DFT results

DFT (PBE) run on 21R-carborundum [R3m], (0001)-plane biaxial strain: +2.4% finished: V/N = 11.0 Å³/atom [experiment: unstrained SiC (P3m1): volume 10.34 Å³/atom (diffraction)]
PET-OMAD-S (machine-learned potential) run on Sc3In2N5 [C2/m] finished: V/N = 11.7 Å³/atom
PBE+D3(BJ) run on WSe3 [P-421m] finished: V/N = 33.4 Å³/atom
DFT (PBE) run on Hf2CN [P4/mmm], -0.8% biaxial strain in the (001) plane finished: V/N = 12.0 Å³/atom
DFT (PBE) run on CsMgF3 (caesium magnesium fluoride) [Pm-3m], uniaxially strained by -3% along [111] finished: orientationally averaged effective hole mass (harmonic average) = 1.317 m₀, strain energy = 4.994 meV per atom, uniaxial stress σ (positive in tension) = -3.637 GPa
PET-OMat-S (machine-learned potential) run on ZrSnSe4, atomically thin sheet, biaxial strain ε∥ = +1.2% finished: strain energy = 2.494 meV per atom, average in-plane stress (tensile positive) = 0.754 N/m
mBJ run on In2GaAlS5O [Cm], uniaxially strained by -1.2% along [010] (remark: doubtful) finished: orientationally averaged effective hole mass (harmonic average) = 1.380 m₀
DFT (PBE) run on Cu2CoSnS4 [Fmm2] finished: V/N = 20.1 Å³/atom [experiment: Cu2CoSnS4 (I-42m): volume 19.63 Å³/atom (diffraction)]